Simulation summary

Formula	Symmetry	Case	Functional	Calculated band gap E$_g$ [eV]	experiment
wurtzite BeS	-	-	GW (G0W0@r2SCAN)	5.4	BeS (F-43m): band gap 5.5 eV
In$_2$Se$_2$S	No. 9	-	GGA-PBEsol	0.9	-
ThNF	No. 166	-	HSE	3.3	band gap 3.0 eV (approximate experimental value)
Zn$_2$P$_2$Se$_6$	No. 12	-	DD-RSH-CAM with spin-orbit coupling	2.5	-
AuScCl$_4$	No. 15	-	HSE	3.0	-
MoO$_3$	No. 6	-	r2SCAN+rVV10	0.5	MoO3 (Pnma): band gap 2.9 eV
H$_2$B$_2$P$_2$O$_7$	No. 15	-	HSE	8.2	-
Sr$_2$(O$_2$)F$_2$	No. 12	-	r²SCAN	4.0	-
YZnPS	No. 156	-	r²SCAN	1.4	-
Cs$_2$(NH$_2$)F	No. 8	-	r²SCAN	3.0	-
CaB2O4	Pbcn	-	HSE	7.2	-
AgCN	No. 160	start: r²SCAN	GW (G0W0@r2SCAN)	5.5	-
LuTiNbO6	P1	-	HSE	4.5	-
Ga$_2$Te$_2$Se	No. 9	-	HSE	2.0	Ga2Te2Se (defect zincblende with ordered vacancy planes, F-43m): band gap 1.22 eV (optical transmission and reflectance)
Li$_2$WO$_3$(TeO$_3$)	No. 146	-	r²SCAN	3.6	-
K$_2$InSb$_2$	No. 12	-	r2SCAN+rVV10	0.8	-
CaRuRhP$_2$	No. 129	-	GGA-PBE	0.0	-
BaSrNH	No. 166	-	DD-r2SCANH with spin-orbit coupling	3.2	-
NaLi$_2$Cu$_3$Te$_3$	No. 44	-	DD-r2SCANH with spin-orbit coupling	1.7	-
Pb2LuSbO6	C2/c	-	HSE	3.9	-
ThTe$_2$	No. 129	-	HSE	0.3	-
As$_2$O$_3$	No. 7	-	DD-RSH-CAM with spin-orbit coupling	6.1	As2O3 (phase not stated): band gap 4.0 eV (approximate value)
alpha-As$_2$Te$_3$	No. 12	-	HSE	0.6	band gap 1.0 eV (monoclinic, 0 K)
PH$_4$Br	No. 129	-	HSE	5.3	-
RbBr$_3$	No. 10	-	DD-r2SCANH with spin-orbit coupling	2.0	-
Cs$_2$SbO$_2$(AsO$_4$)	No. 11	-	r²SCAN	3.5	-
BaCeCl$_3$F$_3$	No. 174	-	DD-r2SCANH with spin-orbit coupling	2.8	-
SrCaPt	No. 216	-	GGA-PBEsol	0.0	-
cubic antiperovskite Ca₃NPb	-	-	r²SCAN	0.0	band gap 0 eV (metallic, no gap)
GaB$_2$P$_3$O$_{12}$	No. 82	-	r²SCAN	6.4	-
ZrNb7	P4/mmm	-	r²SCAN	0.0	-
CsCN	No. 59	-	r²SCAN	5.4	-